Computed values

InSb₃SeTe₅ (Pm, no. 6), nanosheet, 1-layer slab by SevenNet-0+D3(BJ) (machine-learned potential) => cleavage energy 0.4 J m⁻²
Ni₃TeP₃Cl₃ (R3, no. 146), nanosheet, 2-layer slab by PBE+D3(BJ) => average DOS within approximately ±0.2 eV of the Fermi level 0.611 states/eV per atom
wurtzite indium phosphide (112̄0) surface, 10.4 Å thick film by vdW-DF-cx => computed energy band gap 1.2 eV; vs experimental value: InP (P63mc): band gap 1.42 eV (nanostructure, 300 K, photoluminescence)
L12 PtNi₃ (111) surface, 10.6 Å thick film by LDA => workfunction 5.6 eV
Hf₃S₂Se₂Te₂ (C2/m, no. 12), nanosheet, 1-layer slab by vdW-DF2 => computed energy band gap 0.0 eV
ZnAl2 (P-3m1), Si substituting for Al (next to 12 Al), 1 in 16 by GGA-PBEsol => substitution energy E_sub 0.3 eV
intermetallic Co₂NiAgAl₄ (Pmmm, no. 47) by revPBE => average DOS within approximately ±0.4 eV of the Fermi level 0.445 states/eV per atom, spin polarisation near the Fermi level -0.10 %, largest local spin magnetic moment μ_spin 0.554 Bohr magnetons
In₄AlP₄As (Cm, no. 8), neutral As self-interstitial, supercell size: 30 atoms by LAK => largest local spin magnetic moment μ_spin 0.235 Bohr magnetons